First-principles data

compound & symmetry & expt. & theory & remark & result \\
\hline
Tl6I5Br & C2/m & - & HSE & - & calculated smallest direct gap 2.59 eV; calculated band-gap energy (incl. SOC) 2.24 eV; calculated smallest same-k valence-to-conduction gap with SOC 2.24 eV \\
triclinic SrPS$_{4}$ & P-1 & - & HSE & - & calculated smallest direct gap 3.44 eV; calculated band-gap energy (incl. SOC) 3.07 eV \\
tetragonal MnFr$_{2}$Cl$_{4}$ & I4/mmm & - & HSE & - & calculated smallest direct gap 5.39 eV; calculated band-gap energy (incl. SOC) 5.16 eV \\
tetragonal YBa$_{2}$TlF$_{8}$ & I-4m2 & - & r²SCAN & - & calculated smallest direct gap 5.17 eV; calculated band-gap energy (incl. SOC) 4.82 eV \\
Fr3ThF7 & Cm & - & HSE & - & calculated smallest direct gap 7.29 eV; calculated band-gap energy (incl. SOC) 6.91 eV; calculated smallest same-k valence-to-conduction gap with SOC 7.00 eV \\
rhombohedral MgBa$_{2}$C$_{6}$O$_{6}$N$_{6}$ & R-3 & - & HSE & - & calculated smallest direct gap 5.70 eV; calculated band-gap energy (incl. SOC) 5.70 eV \\
triclinic Rh$_{2}$Cu$_{2}$Ca$_{5}$O$_{12}$ & P1 & - & HSE & - & calculated smallest direct gap 1.29 eV \\
tetragonal Mn$_{2}$Tl$_{3}$Cl$_{7}$ & I4/mmm & - & r2SCAN+U+rVV10 & - & calculated smallest direct gap 4.06 eV; calculated band-gap energy (incl. SOC) 3.67 eV \\
monoclinic NdCeLi$_{2}$Se$_{4}$ & P2/m & - & HSE & 4f levels left out & calculated smallest direct gap 2.23 eV \\
tetragonal TiCoKO$_{4}$ & I-4 & - & HSE & - & calculated smallest direct gap 2.86 eV \\
CdZnO2 & P3m1 & - & HSE & - & calculated smallest direct gap 1.49 eV; calculated band-gap energy (incl. SOC) 1.48 eV \\
C7H5ClN2O & P21/c & - & HSE & - & calculated smallest direct gap 4.48 eV; calculated band-gap energy (incl. SOC) 4.17 eV \\
monoclinic ULaSr$_{2}$S$_{6}$ & P2$_{1}$/c & - & HSE & - & calculated smallest direct gap 2.62 eV \\
monoclinic BaSn$_{2}$O$_{4}$H$_{2}$ & P2$_{1}$/m & - & HSE & - & calculated smallest direct gap 2.93 eV; calculated band-gap energy (incl. SOC) 2.65 eV; calculated smallest same-k valence-to-conduction gap with SOC 2.93 eV \\
orthorhombic BiSr$_{2}$RbO$_{5}$ & Immm & - & HSE & - & calculated smallest direct gap 2.88 eV; calculated band-gap energy (incl. SOC) 2.84 eV; calculated smallest same-k valence-to-conduction gap with SOC 2.92 eV \\
cubic AlRb$_{3}$H$_{6}$ & Fm-3m & - & HSE & - & calculated smallest direct gap 4.17 eV; calculated band-gap energy (incl. SOC) 3.77 eV \\
monoclinic C$_{2}$H$_{5}$NaO$_{6}$P$_{2}$Zn & P2$_{1}$/c & - & HSE & - & calculated smallest direct gap 6.75 eV; calculated band-gap energy (incl. SOC) 6.58 eV \\
monoclinic ZrTb$_{2}$Rb$_{2}$S$_{6}$ & C2/m & - & HSE & 4f levels left out & calculated smallest direct gap 3.11 eV \\
orthorhombic PbCa$_{3}$F$_{2}$ & Cmcm & - & r²SCAN & - & calculated smallest direct gap 1.23 eV; calculated band-gap energy (incl. SOC) 0.96 eV \\
rhombohedral GdH$_{2}$Br & R-3m & - & HSE & - & calculated smallest direct gap 2.89 eV \\
Li2Sn2S3 & C2/m & - & HSE & - & calculated smallest direct gap 1.22 eV; calculated band-gap energy (incl. SOC) 0.85 eV; calculated smallest same-k valence-to-conduction gap with SOC 1.19 eV \\
CsCuH2F8 & C2/m & - & HSE & - & calculated smallest direct gap 2.67 eV; calculated band-gap energy (incl. SOC) 2.65 eV \\
BaCoNbO5 & C2/c & - & HSE & - & calculated smallest direct gap 2.77 eV \\
hexagonal Na3Bi & P63/mmc & Na3Bi (6-layer polytype, P63/mmc): band gap = 0.07 eV (film, 3 layers, 4.5 K, scanning tunnelling spectroscopy); Na3Bi (P63/mmc): band gap = 0.3 eV (film, 2 layers, 5 K, scanning tunnelling spectroscopy) & r2SCAN+rVV10 & - & calculated smallest direct gap 0.28 eV; calculated band-gap energy (incl. SOC) 0.00 eV \\
monoclinic ScY$_{5}$N$_{6}$ & C2/m & - & GW (G0W0 from r2SCAN) & - & calculated smallest direct gap 1.64 eV; quasiparticle renormalization factor Z at the VBM 0.74; Z factor at the conduction band edge 0.79; calculated band-gap energy (incl. SOC) 1.12 eV; calculated smallest same-k valence-to-conduction gap with SOC 1.61 eV \\
trigonal InAg$_{2}$GdO$_{4}$ & P-3m1 & - & r²SCAN & - & calculated smallest direct gap 1.11 eV \\
LaCuHf2N4 & Cmcm & - & r²SCAN & - & calculated smallest direct gap 0.50 eV; calculated band-gap energy (incl. SOC) 0.43 eV \\
FeIn2PuO8 & Cmmm & - & r2SCAN+U & - & calculated smallest direct gap 1.09 eV; calculated band-gap energy (incl. SOC) 0.98 eV \\
orthorhombic AuLaSrTe$_{3}$ & Cmcm & - & r2SCAN+rVV10 & - & calculated smallest direct gap 1.33 eV; calculated band-gap energy (incl. SOC) 0.98 eV \\
CaAgFeF6 & P42nm & - & HSE & - & calculated smallest direct gap 3.45 eV \\
rhombohedral VK$_{3}$Br$_{6}$ & R-3c & - & HSE & - & calculated smallest direct gap 2.90 eV \\
orthorhombic CoMgO$_{3}$ & Pnma & - & HSE & - & calculated smallest direct gap 1.57 eV \\